[DFT-HSE06] orthorhombic Ba2In5P5 (Pnma, orthorhombic): computed minimum direct energy gap = 0.86 eV, bandgap calculated with spin–orbit coupling (SOC) = 0.86 eV
[DFT-HSE06] orthorhombic RbAgCu2Br4 (I222, orthorhombic): computed minimum direct energy gap = 3.88 eV, bandgap calculated with spin–orbit coupling (SOC) = 3.10 eV
[r2SCAN+rVV10] triclinic C12H26Cl4N2O2Pt (P-1, triclinic): computed minimum direct energy gap = 2.48 eV, bandgap calculated with spin–orbit coupling (SOC) = 2.42 eV
[DFT-HSE06] orthorhombic ScTaRh2Sb2 (Pmn2_1, orthorhombic): computed minimum direct energy gap = 1.36 eV, bandgap calculated with spin–orbit coupling (SOC) = 1.08 eV, computed SOC-corrected minimum direct gap = 1.34 eV
[DFT-HSE06] orthorhombic GdMnO3: computed minimum direct energy gap = 1.83 eV
[DFT-HSE06] tetragonal SrLaCuO4 (I4mm, tetragonal): computed minimum direct energy gap = 2.02 eV
[DFT-HSE06] orthorhombic Na2Mo2O7 (Cmce, orthorhombic): computed minimum direct energy gap = 4.58 eV, bandgap calculated with spin–orbit coupling (SOC) = 4.54 eV
[DFT-HSE06] cubic Sr2GaVO6 (Fm-3m, cubic): computed minimum direct energy gap = 2.90 eV, bandgap calculated with spin–orbit coupling (SOC) = 2.81 eV
[DFT-HSE06] monoclinic C16H16BrNO (P2_1, monoclinic): computed minimum direct energy gap = 4.38 eV, bandgap calculated with spin–orbit coupling (SOC) = 4.37 eV
[r2SCAN+rVV10] alpha-K2Hg3Ge2S8: computed minimum direct energy gap = 2.29 eV, bandgap calculated with spin–orbit coupling (SOC) = 1.71 eV; vs experimental value: optical gap 2.64 eV (at an unstated temperature)
[DFT-r2SCAN] trigonal CsCrTeO6 (P312, trigonal): computed minimum direct energy gap = 1.03 eV, bandgap calculated with spin–orbit coupling (SOC) = 0.97 eV
[DFT-HSE06] monoclinic Ce2Te7O17Br2 (P2/c, monoclinic): computed minimum direct energy gap = 2.41 eV, bandgap calculated with spin–orbit coupling (SOC) = 2.23 eV, computed SOC-corrected minimum direct gap = 2.23 eV
[DFT-HSE06] orthorhombic Cd(SH)I (Pmn2_1, orthorhombic): computed minimum direct energy gap = 2.48 eV, bandgap calculated with spin–orbit coupling (SOC) = 2.10 eV, computed SOC-corrected minimum direct gap = 2.24 eV
[DFT-HSE06] Na2PdF6 (P321): computed minimum direct energy gap = 4.63 eV, bandgap calculated with spin–orbit coupling (SOC) = 4.58 eV
[DFT-HSE06] tetragonal Zn2SiO4 (I-42m, tetragonal): computed minimum direct energy gap = 5.18 eV, bandgap calculated with spin–orbit coupling (SOC) = 4.62 eV; vs experimental value: Zn2SiO4 (willemite, R-3): band gap 5.4 eV
[r2SCAN+rVV10] triclinic C13H16N2O4 (P-1, triclinic): computed minimum direct energy gap = 2.93 eV
[DFT-HSE06] monoclinic C22H16O2 (Pc, monoclinic): computed minimum direct energy gap = 3.07 eV, bandgap calculated with spin–orbit coupling (SOC) = 2.97 eV
[DFT-HSE06] C32H34N4O6 (P-1): computed minimum direct energy gap = 2.61 eV, bandgap calculated with spin–orbit coupling (SOC) = 2.57 eV
[r2SCAN+U] CeCoO3 (Cmcm): computed minimum direct energy gap = 1.15 eV
[DFT-HSE06] K2TaF6 (P42/mnm): computed minimum direct energy gap = 2.05 eV
[DFT-HSE06] triclinic Mg3Fe3(PO4)4 (P1, triclinic): computed minimum direct energy gap = 3.95 eV
[DFT-HSE06] tetragonal Mg2HgZnS4 (I-42m, tetragonal): computed minimum direct energy gap = 2.79 eV, bandgap calculated with spin–orbit coupling (SOC) = 2.77 eV, computed SOC-corrected minimum direct gap = 2.77 eV
[DFT-HSE06] monoclinic SbSe2 (C2/m, monoclinic): computed minimum direct energy gap = 1.29 eV, bandgap calculated with spin–orbit coupling (SOC) = 1.14 eV, computed SOC-corrected minimum direct gap = 1.24 eV
[r2SCAN+U] orthorhombic GdNi(SO4)(OH)3 (Pnma, orthorhombic): computed minimum direct energy gap = 3.98 eV
[DFT-HSE06] tetragonal Ca4Sb2S (I4/mmm, tetragonal): computed minimum direct energy gap = 1.77 eV, bandgap calculated with spin–orbit coupling (SOC) = 1.30 eV, computed SOC-corrected minimum direct gap = 1.62 eV
[DFT-HSE06] tetragonal CsBaNiCl6 (I-4m2, tetragonal): computed minimum direct energy gap = 0.88 eV
[r2SCAN+U] Ba2YCoO5 (P21): computed minimum direct energy gap = 2.04 eV
[DFT-HSE06] triclinic C16H20Br6N6O2Re (P-1, triclinic): computed minimum direct energy gap = 3.13 eV
[DFT-HSE06] orthorhombic V2O5 (Pnma, orthorhombic): computed minimum direct energy gap = 3.73 eV, bandgap calculated with spin–orbit coupling (SOC) = 3.56 eV; vs experimental value: V2O5 (Pmmn): smallest direct gap 2.3 eV (powder, diffuse reflectance); V2O5 (orthorhombic layered (Pmmn)): optical gap 2.3 eV (single crystal, 300 K, transmission EELS)
[DFT-HSE06] monoclinic RbLiCu2(SO4)2(OH)·H2O (Cm, monoclinic): computed minimum direct energy gap = 0.82 eV
[DFT-HSE06] orthorhombic Li3Cu2F7 (Cmc2_1, orthorhombic): computed minimum direct energy gap = 4.61 eV
[DFT-HSE06] orthorhombic SrAgScTe3 (Pnma, orthorhombic): computed minimum direct energy gap = 1.14 eV, bandgap calculated with spin–orbit coupling (SOC) = 0.95 eV, computed SOC-corrected minimum direct gap = 0.95 eV